DFT results

We ran PBEsol on AlVO<sub>4</sub> (aluminum orthovanadate) [C2/m, #12] and found that its Hill shear modulus is 64.15 GPa, its VRH Young's modulus is 169.7 GPa, its Poisson's ratio (Hill) is 0.323, its longitudinal sound speed in the polycrystalline material is 8.281 km s⁻¹ and its aggregate shear-wave velocity V<sub>S</sub> is 4.239 km s⁻¹.
When SSeW [R3m, #160] is calculated with GFN1-xTB (tight binding) (remark: doubtful: it relaxed to a cell whose proportions differ from the given one's by over 8%), the computed E<sub>g</sub> (direct) is 2.138 eV. In the lab, SSeW (alloy, P63/mmc) shows an optical gap of 1.77 eV (1 layer, micro-photoluminescence peak).
We ran PBEsol on P<sub>2</sub>PtSr [P2/m, #10] and found that its E<sub>f</sub> is -0.94 eV/atom.
We ran RPA@r2SCAN on AsClSr<sub>2</sub> [R-3m, #166] and found that its E<sub>f</sub> is -1.90 eV/atom.
We ran PBEsol on Pb<sub>2</sub>Se<sub>3</sub>Sn [Pmmn, #59] and found that its atomic volume is 27.6 Å³ per atom.
We ran LDA on RhSn<sub>2</sub> [I4/mcm, #140] (remark: doubtful) and found that its DOS near E<sub>F</sub> (about ±0.4 eV) is 0.422 states/eV per atom.
We ran r²SCAN on Rb4OBrI [I4mm] (keeping the K4OBrI lattice) and found that its lowest zone-center optical phonon frequency (negative if imaginary) is 35.08 cm⁻¹.
We ran TM on CdKSb [P6<sub>3</sub>/mmc, #194] and found that its atomic volume is 32.6 Å³ per atom.
We ran HSE06 on YIn [Cmcm] (remark: doubtful: it relaxed to a cell whose proportions differ from the given one's by over 8%) and found that its atomic volume is 28.4 Å³ per atom. As measured, YIn (Pm-3m) has a volume of 27.65 Å³/atom (diffraction).
We ran PET-MAD-S 1.6 (machine-learned potential) on AgNa<sub>2</sub>O<sub>4</sub>P [I-42m, #121] and found that its Hill shear modulus is 21.98 GPa, its VRH Young's modulus is 59.59 GPa, its elastic constant C<sub>11</sub> is 100.5 GPa, its elastic constant C<sub>12</sub> is 65.18 GPa, its elastic constant C<sub>13</sub> is 52.69 GPa and its elastic constant C<sub>33</sub> is 84.50 GPa.
We ran r²SCAN on PbTe [P63/mmc] and found that its lattice parameter along the a axis is 4.543 Å, its lattice parameter c is 7.929 Å, its density is 7.845 g/cc, its mean nearest-neighbour distance is 3.288 Å and its average distance from Pb to its 6 nearest neighbors is 3.288 Å. In experiments on PbTe (Fm-3m), the density is 8.2379 g/cm³ (single crystal, 303.2 K).
We ran MACE-MPA-0+D3(BJ) (machine-learned potential) on Al<sub>3</sub>GaInP<sub>5</sub> [Imm2, #44] (remark: without LO-TO splitting) and found that its top zone-centre optical mode is 450 cm⁻¹.
When Hf2PtS5Se [P3m1] (-1% uniaxial strain along [1-100]) is calculated with PBEsol+SOC, the computed bandgap is 0.21 eV.
When Al3NPAs [P3m1] (+1% biaxial strain in the (11-20) plane, other dimensions held) is calculated with TM, the energy relative to the unstrained structure is 2.474 meV/atom and the mean in-plane stress (negative in compression) is 2.312 GPa.
When Au<sub>2</sub>CdI<sub>4</sub> [I-42m, #121] is calculated with PBEsol, the elastic constant C<sub>13</sub> is 13.70 GPa, the elastic constant C<sub>33</sub> is 19.87 GPa, the elastic constant C<sub>44</sub> is 9.08 GPa, the Poisson's ratio (Hill) is 0.326, the longitudinal sound speed in the polycrystalline material is 1.907 km s⁻¹ and the aggregate shear-wave velocity V<sub>S</sub> is 0.969 km s⁻¹.
We ran rSCAN on CoSiTi [P-62m, #189] (uniaxial strain ∥ [11-20]: +1.2%) and found that its computed bandgap is 0.00 eV.
When GaIrLa<sub>2</sub>Sb [P4/mmm, #123] is calculated with HISS, the computed bandgap is 0.00 eV.
We ran r²SCAN on AsF<sub>5</sub>Na<sub>2</sub> [I4mm, #107] and found that its lowest zone-center optical phonon frequency (negative if imaginary) is -110.8 cm⁻¹.
When Hf<sub>3</sub>O<sub>8</sub>Sn [P-43m, #215] (lattice parameters set to Hf<sub>3</sub>GeO<sub>8</sub> values) is calculated with DD-RSH-CAM, the computed E<sub>g</sub> (direct) is 7.008 eV.
When AlNbTa [Imma, #74] is calculated with vdW-DF-cx, the atomic volume is 17.4 Å³ per atom.
When Au<sub>5</sub>Mn [Cmmm, #65] (lattice parameters set to MnPd<sub>5</sub> values) is calculated with PBEsol+DMFT, the largest paramagnetic-state d-shell local moment at long times is 3.715 μ_B and the largest instantaneous d-shell moment m<sub>inst</sub> is 3.813 μ_B.
When WO3 [Pnma] is calculated with PBEsol, the atomic volume is 13.4 Å³ per atom. In experiments on WO3 (P21/c), the volume is 13.22 Å³/atom (diffraction).
When Mg<sub>2</sub>Pt<sub>3</sub>Zn<sub>3</sub> [Amm2, #38] is calculated with vdW-DF2 (remark: doubtful: this method may have relaxed the cell to another structure than the given one), the E<sub>f</sub> is -0.64 eV/atom.
We ran PET-OMat-S (machine-learned potential) on Ba<sub>4</sub>Cl<sub>3</sub>I<sub>2</sub>Sb [Cm, #8] and found that its Hill shear modulus is 5.95 GPa, its VRH Young's modulus is 15.53 GPa, its maximum phonon frequency at Γ (simulation cell) is 146.0 cm⁻¹, its Poisson's ratio (Hill) is 0.306, its longitudinal sound speed in the polycrystalline material is 2.381 km s⁻¹ and its aggregate shear-wave velocity V<sub>S</sub> is 1.259 km s⁻¹.